Computed values

Calculations on Ag3Bi2PS6 in P-3m1 with PET-OMat-S (machine-learned potential) yield a volume per atom of 21.0 Å3/atom.

Experiment gives SnPS3 (P21/c) a volume of 22.66 Å³/atom (diffraction). Calculations on SnPS3 in P21/c with MACE-MPA-0 (machine-learned potential) yield a volume per atom of 24.7 Å3/atom.

Experimentally, Ag5Pb2O6 (P-31m) has a volume of 15.03 Å³/atom (diffraction). With r2SCAN, we obtain for Ag5Pb2O6 in P-31m a volume per atom of 15.3 Å3/atom.

Measurements on LiNbO3 (R-3) find a volume of 11.26 Å³/atom (diffraction). Calculations on ilmenite-type LiNbO3 in R-3 with SevenNet-0+D3(BJ) (machine-learned potential) yield a volume per atom of 11.2 Å3/atom.

Calculations on TaTiGeSi3 in C2 with PBE yield a volume per atom of 14.9 Å3/atom.

Calculations on Li2TaNbO6 in R3 (-1.6% uniaxial strain along [0001]) with PET-OMat-S+D3(BJ) (machine-learned potential) yield a volume per atom of 10.6 Å3/atom.

With PBEsol, we obtain for ordered Zr0.4Ti0.6N in C2/m (at 3 GPa) a volume per atom of 10.3 Å3/atom.

In the lab, Ir (Fm-3m) shows a volume of 14.15 Å³/atom (diffraction). With LAK, we obtain for Ir (iridium) a volume per atom of 14.6 Å3/atom.

With PET-OMat-S (machine-learned potential), we obtain for Sc2MnFeO6 in Fm-3m a volume per atom of 10.6 Å3/atom.

With SevenNet-l3i5 (machine-learned potential), we obtain for W2MoGeSi5 in Cm (-2% uniaxial strain along [010]) a volume per atom of 13.9 Å3/atom.

With GFN1-xTB (tight binding), we obtain for ordered Si0.5Ge0.5 in Cm a volume per atom of 23.2 Å3/atom.

With PBE, we obtain for LT-TiPtGe (+0.8% uniaxial strain along [001]) a volume per atom of 17.9 Å3/atom.

When unstrained LaGa2 (P6/mmm) is measured, the volume is 23.71 Å³/atom (diffraction). With PBEsol, we obtain for LaGa2 in P6/mmm (-1.5% biaxial strain in the (0001) plane) a volume per atom of 22.8 Å3/atom.

Calculations on TaAs (tantalum arsenide) in I4_1md (+1.6% biaxial strain in the (001) plane) with rev-vdW-DF2 yield a volume per atom of 17.8 Å3/atom.

With MACE-MPA-0 (machine-learned potential), we obtain for Sr2HfTaO6 in P4/mcc a volume per atom of 13.7 Å3/atom.

As measured, unstrained Hf3Ni2Si3 (Cmcm) has a volume of 15.35 Å³/atom (diffraction). Calculations on Hf3Ni2Si3 in Cmcm (-1% biaxial strain in the (001) plane) with PBEsol yield a volume per atom of 14.7 Å3/atom.

Calculations on CdSn5O6 in P4mm with rev-vdW-DF2 yield a volume per atom of 18.1 Å3/atom.

With PBEsol, we obtain for NaRbSn2I6 in P4/mmm a volume per atom of 46.1 Å3/atom.

Calculations on ordered In0.5Ga0.5Te in R3m with PBEsol+D3(BJ) yield a volume per atom of 30.0 Å3/atom.

Calculations on GaAl2Sb3 in I-4m2 with PET-OMAD-S (machine-learned potential) yield a volume per atom of 28.9 Å3/atom.

In the lab, unstrained LiNbO2 (P63/mmc) shows a volume of 9.66 Å³/atom (diffraction). With PBEsol, we obtain for lithium niobite (LiNbO2) (-0.5% biaxial strain in the (11-20) plane) a volume per atom of 9.3 Å3/atom.

With LDA, we obtain for MgZnAsCl in P3m1 (remark: doubtful: the cell's symmetry or starting geometry may have kept it from a lower structure) a volume per atom of 24.2 Å3/atom.

Experimentally, WN (P-6m2) has a volume of 10.23 Å³/atom (diffraction). Calculations on δ-WN in P-6m2 with PBE yield a volume per atom of 10.3 Å3/atom.

In experiments on unstrained Na3PaF8 (I4/mmm), the volume is 13.79 Å³/atom (diffraction). Calculations on Na3PaF8 (sodium octafluoroprotactinate(V)) in I4/mmm (-1.2% uniaxial strain along [001]) with SevenNet-l3i5 (machine-learned potential) yield a volume per atom of 13.9 Å3/atom.

Calculations on VReIr6 in P-6m2 (-0.75% biaxial strain in the (10-10) plane) with PBE yield a volume per atom of 14.2 Å3/atom.

Experimentally, unstrained TiO2 (P42/mnm) has a volume of 10.38 Å³/atom (diffraction). With PBE, we obtain for rutile titanium dioxide in P4_2/mnm (+0.75% biaxial strain in the (001) plane) a volume per atom of 10.8 Å3/atom.

In experiments on unstrained AgF (Fm-3m), the volume is 14.89 Å³/atom (diffraction). With SCAN, we obtain for B2 silver fluoride (-1% biaxial strain in the (001) plane) a volume per atom of 13.0 Å3/atom.

Calculations on ordered Sc0.6Ga0.4N in I4/mmm with vdW-DF2 yield a volume per atom of 11.7 Å3/atom.

When TaRu (Pm-3m) is measured, the volume is 16.19 Å³/atom (diffraction). With LDA, we obtain for CsCl-type TaRu a volume per atom of 15.2 Å3/atom.

Calculations on PbHgSSe in R3m (at 4 GPa) with LDA yield a volume per atom of 22.2 Å3/atom.

With Tersoff (force field), we obtain for Ge3Si in P-3m1 (-1% biaxial strain in the (11-20) plane) a volume per atom of 21.6 Å3/atom.

Calculations on ZrTa7C8 in P2/m (at 7.5 GPa) with PET-OMAD-S (machine-learned potential) yield a volume per atom of 10.9 Å3/atom.